{"formula": "trigonal ordered Cd0.75Hg0.25S", "sg": "P3m1", "xc": "Stillinger-Weber (force field)", "volume [Å³ per atom]": 24.9}
{"formula": "tetragonal RbMgAgTe2", "sg": "I-4m2", "xc": "evGW@r2SCAN", "calculated energy gap [eV]": 2.96}
{"formula": "rhombohedral OsRu3Se8", "sg": "R-3", "xc": "PBEsol", "volume [Å³ per atom]": 17.3}
{"formula": "tetragonal Zr2NiAl8", "sg": "P4/mmm", "xc": "MACE-MPA-0 (machine-learned potential)", "remark": "without LO-TO splitting", "highest Γ-point phonon frequency [1/cm]": 370}
{"formula": "trigonal Ti3S2Te4", "sg": "P3m1", "case": "at 6 GPa", "xc": "HSE06", "remark": "doubtful: the average over energy may be far from the value at the Fermi level itself, and can even change the other way", "DOS within ~0.2 eV of EF [states/eV per atom]": 0.280}
{"formula": "α-Al4SiC4", "case": "+2% uniaxial strain along [1-100]", "xc": "rMGGAC", "calculated energy gap [eV]": 1.55, "experiment": "unstrained Al4SiC4 (hexagonal wurtzite-type Al4SiC4, P63mc): band gap = 2.5 eV (phase modulated spectroscopic ellipsometry)"}
{"formula": "tetragonal BaMgNF", "sg": "P4/nmm", "xc": "r2SCAN", "crystallographic density Dx [g/cc]": 4.779, "average nearest-neighbor distance [Å]": 2.372, "cell length a [Å]": 3.880, "unit-cell parameter c [Å]": 8.987, "mean bond length between the N site and its 4 nearest neighbours [Å]": 2.160}
{"formula": "KNa4CuO2Se", "sg": "P4/mmm", "xc": "PBEsol", "lowest ω_opt(Γ) (< 0 if imaginary) [1/cm]": 70.58, "mean high-frequency relative permittivity": 3.644, "directionally averaged long-wavelength refractive index": 1.909}
{"formula": "rhombohedral LaSc3O6", "sg": "R-3", "xc": "HLE17", "directionally averaged hole effective mass (harmonic mean) [mₑ]": 2.526}
{"formula": "ZrCrAu8", "sg": "P4/m", "xc": "LDA", "DOS within ~0.2 eV of EF [states/eV per atom]": 0.416, "maximum spin magnetic moment on a single atom [μB]": 3.380}
{"formula": "CaP3", "sg": "C2/m", "xc": "AFQMC", "E_coh per atom [eV/atom]": 3.767}
{"formula": "triclinic ZnCd2Al2S6", "sg": "P1", "case": "on the lattice of ZnCd2Al2Se6", "xc": "HSE06", "calculated direct gap Eg,dir [eV]": 2.807}
{"formula": "tetragonal ScInAl2N4", "sg": "P-4m2", "case": "-2.4% biaxial strain in the (100) plane", "xc": "HSE06", "calculated energy gap [eV]": 3.09}
{"formula": "AuAgSb4", "sg": "P2/m", "xc": "optPBE-vdW", "formation energy [eV/atom]": 0.05}
{"formula": "trigonal Cu2ZrAs2", "sg": "P-3m1", "xc": "HSE06", "DOS within ~0.2 eV of EF [states/eV per atom]": 0.110, "GH [GPa]": 49.54, "VRH-averaged elastic modulus E [GPa]": 129.7, "C11 [GPa]": 200.7, "C12 [GPa]": 74.10, "C13 [GPa]": 71.75}
{"formula": "trigonal CaScCu2Pb2", "sg": "P-3m1", "xc": "r2SCAN+rVV10", "formation energy [eV/atom]": -0.39}
{"formula": "tetragonal InAl2PAs2", "sg": "I-4m2", "xc": "r2SCAN", "directionally averaged hole effective mass (harmonic mean) [mₑ]": 0.248}
{"formula": "tetragonal BaSr2Zn", "sg": "P4/mmm", "xc": "HSE06", "elastic-constant Debye temperature TD [K]": 149.9}
{"formula": "In2Te5", "sg": "I4/m", "case": "-3% biaxial strain in the (001) plane", "xc": "r2SCAN", "out-of-plane strain normal to (001) [%]": 0.923}
{"formula": "TiNbGe", "sg": "I4/mmm", "xc": "PET-OMat-S (machine-learned potential)", "GH [GPa]": 51.42, "VRH-averaged elastic modulus E [GPa]": 137.3, "C11 [GPa]": 188.0, "C12 [GPa]": 146.9, "C13 [GPa]": 72.22, "C33 [GPa]": 296.1}
{"formula": "SrLi2GeS2Se2", "sg": "C2", "case": "+2% biaxial strain in the (001) plane", "xc": "r2SCAN", "cell length a [Å]": 10.59, "cell parameter along the b axis [Å]": 6.863, "unit-cell parameter c [Å]": 6.731, "crystallographic density Dx [g/cc]": 3.530, "average nearest-neighbor distance [Å]": 2.442, "d_min(Sr–first shell) [Å]": 3.159}
{"formula": "orthorhombic CaMg2CdO4", "sg": "Cmmm", "xc": "SG4", "polycrystalline shear wave velocity [km s⁻¹]": 4.024, "elastic-constant Debye temperature TD [K]": 588.0}
{"formula": "tetragonal CuGa3P2Se2", "sg": "P-4m2", "xc": "r2SCAN", "remark": "without LO-TO splitting", "highest Γ-point phonon frequency [1/cm]": 373}
{"formula": "Hf2Mo", "sg": "I4/mmm", "xc": "WC", "DOS within ~0.2 eV of EF [states/eV per atom]": 1.410, "Fermi-surface average of vF [10⁵ m/s]": 3.274}
{"formula": "trigonal Ca2Al2Se5", "sg": "P-3m1", "case": "+1% biaxial strain in the (0001) plane", "xc": "r2SCAN+D3(BJ)", "lowest ω_opt(Γ) (< 0 if imaginary) [1/cm]": 39.33}
{"formula": "MgTiAuAg", "sg": "F-43m", "xc": "EAM (force field)", "lowest ω_opt(Γ) (< 0 if imaginary) [1/cm]": 102.4}
{"formula": "trigonal Ga2AlP2As", "sg": "P-3m1", "xc": "r2SCAN", "lowest ω_opt(Γ) (< 0 if imaginary) [1/cm]": 44.86}
{"formula": "tetragonal ordered Hf0.5Zr0.5Au", "sg": "P4mm", "xc": "r2SCAN", "remark": "without LO-TO splitting", "highest Γ-point phonon frequency [1/cm]": 199}
{"formula": "cubic Sn4BN3", "sg": "Pm-3m", "xc": "mBEEF", "DOS within ~0.2 eV of EF [states/eV per atom]": 0.192}
{"formula": "RhAuSn2", "sg": "P-3m1", "xc": "MACE-MPA-0 (machine-learned potential)", "K0 [GPa]": 100}
{"formula": "hexagonal GeO2", "case": "-3% biaxial strain in the (0001) plane", "xc": "r2SCAN+D3(BJ)", "calculated energy gap [eV]": 4.26, "experiment": "unstrained GeO2 (hexagonal, quartz type, P3121): band gap = 6.6 eV"}
{"formula": "InGa3P2As2", "sg": "Amm2", "xc": "r2SCAN", "lowest ω_opt(Γ) (< 0 if imaginary) [1/cm]": 59.63}